Computed values

formula & symmetry & system & measured & method & remark & result \\
\hline
chalcopyrite copper thiogallate & - & substitutional germanium impurity at the sulfur site, 1/16 substitution & - & GGA-PBEsol & doubtful & total spin moment per cell 0.203 Bohr magnetons; maximum spin magnetic moment on a single atom 0.040 Bohr magnetons \\
InSn intermetallic & P$\bar{6}$m2, no. 187 & (11$\bar{2}$0) slab, film thickness 19.4 Å & bulk InSn (phase not stated): band gap = 0 eV (a metal, no gap) & optPBE-vdW & - & calculated bandgap energy 0.00 eV \\
MoCr$_4$ intermetallic & I4/m, no. 87 & neutral molybdenum vacancy, 25-atom supercell, Mo-rich conditions & - & BEEF-vdW & doubtful: it includes the strain energy of another functional's geometry & E$_f$ 2.67 eV \\
Ni$_3$CuSn$_3$ intermetallic & Cm, no. 8 & (010) slab, film thickness 6.1 Å & - & r²SCAN & - & work function 4.47 eV \\
NaMg$_7$C$_{12}$ (sodium magnesium carbide) & P$\bar{1}$, no. 2 & two widely spaced dopants & - & DFT-LDA & - & calculated gap between the highest occupied and lowest unoccupied levels 0.000 eV \\
CdGa$_4$Sb$_4$S (11$\bar{2}$0) surface & R3m, no. 160 & film thickness 8.6 Å & - & r²SCAN & - & conduction band minimum below the vacuum level 3.87 eV \\
Ta$_5$Al$_3$ intermetallic & Cmmm, no. 65 & substitutional tungsten impurity at the tantalum site (site 1 of 3), 1/20 substitution & - & GGA-PBEsol & - & DOS within ~0.4 eV of E$_F$ 0.574 states/eV per atom \\
Hf$_3$S$_5$Te & P3m1, no. 156 & substitutional antimony impurity at the tellurium site, 1/4 substitution & - & MACE-MPA-0 (machine-learned potential) & doubtful: it includes the strain energy of another functional's geometry & substitutional energy 1.23 eV \\
SrIr2In2 & P4/nmm & (100) surface, 6.7 Å film & - & r²SCAN+rVV10 & doubtful: it includes the strain energy of another functional's geometry & surface energy per unit area 1.29 J/m² \\
Ta$_5$NbAs$_3$P$_3$ & P3m1, no. 156 & substitutional boron impurity at the phosphorus site (site 1 of 3), 1/9 substitution & - & r²SCAN & - & cell length a 3.350 Å; length of lattice vector c 20.30 Å; average distance from the dopant site to its 6 nearest neighbors 2.408 Å; relative change in volume per atom -0.899 % \\
beta1-trinickel silicide & - & - & - & SOGGA & - & DOS within ~0.4 eV of E$_F$ 0.642 states/eV per atom \\
PtNiAl$_3$ intermetallic & P3m1, no. 156 & - & - & r²SCAN+rVV10 & - & DOS within ~0.2 eV of E$_F$ 0.191 states/eV per atom \\
ZrSe$_2$ (zirconium(IV) selenide) & P$\bar{6}$m2, no. 187 & nanosheet, 5 ML & ZrSe2 (P-3m1): electron affinity = 5.02 eV ((001) face, photoemission threshold minus known band gap) & r²SCAN+D3(BJ) & - & conduction band minimum below the vacuum level 5.56 eV \\
La6SbBi5 & C2/m & (010) surface, 6.9 Å film & - & GGA-PBEsol & - & surface energy per unit area 0.99 J/m² \\
HfZr3Sb2P2 & P3m1 & neutral Hf vacancy, 32-atom cell, from the pure elements & - & HSE & doubtful: it includes the strain energy of another functional's geometry & E$_f$ 3.62 eV \\
Mn$_2$FeSn intermetallic & F$\bar{4}$3m, no. 216 & (110) slab, film thickness 8.4 Å & - & HISS & - & calculated bandgap energy 0.00 eV \\
ordered In$_{0.25}$Ga$_{0.75}$ & I4/mmm, no. 139 & - & - & PET-OMat-S (machine-learned potential) & - & single-crystal elastic constant C44 1.31 GPa; Poisson's ratio (Hill) 0.439 \\
CaY$_3$ intermetallic & P$\bar{6}$m2, no. 187 & - & - & HISS & - & DOS within ~0.2 eV of E$_F$ 1.122 states/eV per atom; average v$_F$ 1.771 10⁵ m/s \\
Ni$_5$AuCu$_2$In$_4$ intermetallic & P3m1, no. 156 & substitutional zinc impurity at the copper site (next to 3 Au, 5 In and 6 Ni), 1/6 substitution & - & r²SCAN+rVV10 & - & substitutional energy -0.16 eV \\
MgPbSSe & P2/m & Sb substituting for Se, 1 in 8 & - & DFT-LDA & - & calculated maximum bandgap in the neighbourhood of the Fermi energy 0.526 eV; calculated gap between the highest occupied and lowest unoccupied levels 0.000 eV \\
BaAgI3 & C2/m & (001) surface, 15.2 Å film & - & r²SCAN & - & conduction band minimum below the vacuum level 2.25 eV \\
WMo$_2$Cr intermetallic & F$\bar{4}$3m, no. 216 & - & - & DFT-LDA & doubtful & maximum spin magnetic moment on a single atom 0.202 Bohr magnetons \\
Sc5SbTe4 & I4/m & Se substituting for Te, 1 in 12 & - & DFT-LDA & - & DOS within ~0.4 eV of E$_F$ 0.699 states/eV per atom \\
V$_2$Te$_3$ (vanadium telluride) & C2/m, no. 12 & nanosheet, 1L & - & HSE06+D3(BJ) & - & calculated bandgap energy 0.00 eV \\
SrHfPt intermetallic & P4/nmm, no. 129 & substitutional zirconium impurity at the hafnium site, 1/8 substitution & - & r²SCAN & - & cell length a 4.701 Å; length of lattice vector c 7.384 Å; average distance from the dopant site to its 4 nearest neighbors 2.698 Å; relative change in volume per atom 0.184 % \\
Mo$_5$Ge$_3$C & P6$_3$/mcm, no. 193 & substitutional boron impurity at the carbon site, 1/4 substitution & - & r²SCAN+SOC & - & DOS within ~0.4 eV of E$_F$ 0.705 states/eV per atom \\
Sr$_5$Mg intermetallic & P$\bar{6}$2m, no. 189 & (10$\bar{1}$0) slab, film thickness 18.2 Å & - & r²SCAN & doubtful & DOS within ~0.2 eV of E$_F$ 0.977 states/eV per atom \\
Al5Ga3P4As4 & Cm & - & - & HSEsol & - & calculated bandgap energy 1.05 eV \\
layered LiRhO2 & R-3m & neutral Rh vacancy, 28-atom cell & - & TPSS & - & total spin moment per cell 3 Bohr magnetons; maximum spin magnetic moment on a single atom 0.296 Bohr magnetons \\
YCu2Zn & Pnma & - & - & r²SCAN & - & DOS within ~0.4 eV of E$_F$ 0.477 states/eV per atom \\
RbCaBrI2 & P21/m & Se substituting for Br, 1 in 6 & - & HISS & - & calculated maximum bandgap in the neighbourhood of the Fermi energy 2.352 eV; calculated gap between the highest occupied and lowest unoccupied levels 2.210 eV; total spin moment per cell 1 Bohr magnetons \\
Au$_2$Ag$_8$In intermetallic & C2/m, no. 12 & (001) slab, film thickness 18.7 Å & - & AM05 & doubtful: it includes the strain energy of another functional's geometry & surface energy per unit area 1.39 J/m² \\